Simulation summary

Calculations on monoclinic ZrNiBe$_2$ (P2$_1$/m, no. 11) (spin-unpolarized) with DFT-r2SCAN yield a volume per atom of 12.4 Å³ per atom.
Calculations on hexagonal Li$_3$Mg$_2$Ga (P6$_3$/mmc, no. 194) with DFT-PBE yield a volume per atom of 18.3 Å³ per atom.
With r2SCAN+rVV10, we obtain for tetragonal Cs$_2$KBiCl$_6$ (P4$_2$/m, no. 84) a volume per atom of 31.7 Å³ per atom.
Calculations on Sr2Ti3O8 (C2/m) with DFT-r2SCAN yield a volume per atom of 13.3 Å³ per atom.
Calculations on rhombohedral Lu$_2$MgSnO$_6$ (R3, no. 146) with r2SCANh yield a volume per atom of 12.2 Å³ per atom.
With DFT-r2SCAN, we obtain for tetragonal CaLiClF2 (P4/nmm) a volume per atom of 15.7 Å³ per atom.
Calculations on orthorhombic Cs$_2$MnO$_3$ (Cmcm, no. 63) with r2SCAN+U yield a volume per atom of 22.5 Å³ per atom.
With DFT-r2SCAN, we obtain for LuTiGe (P4/nmm) a volume per atom of 19.9 Å³ per atom.
Measurements on SiSe2 (Ibam) find a volume of 28.25 Å³/atom (diffraction). With DFT-r2SCAN, we obtain for SiSe2 (Ibam) a volume per atom of 30.6 Å³ per atom.
Experimentally, TiNi3 (P63/mmc) has a volume of 11.67 Å³/atom (diffraction). With DFT-r2SCAN, we obtain for TiNi3 (I4/mmm) a volume per atom of 11.5 Å³ per atom.
As measured, KBiS2 (R-3m) has a volume of 27.18 Å³/atom (293 K, diffraction). With DFT-r2SCAN, we obtain for α-NaFeO2-type KBiS$_2$ a volume per atom of 27.3 Å³ per atom.
With DFT-r2SCAN, we obtain for Cu3PtO4 (P2/c) a volume per atom of 11.3 Å³ per atom.
Calculations on tetragonal Ba$_2$MnI$_2$F$_4$ (I4/mmm, no. 139) with r2SCAN+rVV10 yield a volume per atom of 25.3 Å³ per atom.
Calculations on BeAlAsTe (P3m1) with r2SCAN+rVV10 yield a volume per atom of 22.7 Å³ per atom.
With r2SCAN+rVV10, we obtain for trigonal Co$_5$Se$_4$I$_2$ (P-3m1, no. 164) a volume per atom of 19.0 Å³ per atom.
In the lab, CeOsSi (P4/nmm) shows a volume of 20.02 Å³/atom (diffraction). Calculations on tetragonal CeOsSi (P4/nmm, no. 129) with DFT-r2SCAN yield a volume per atom of 20.4 Å³ per atom.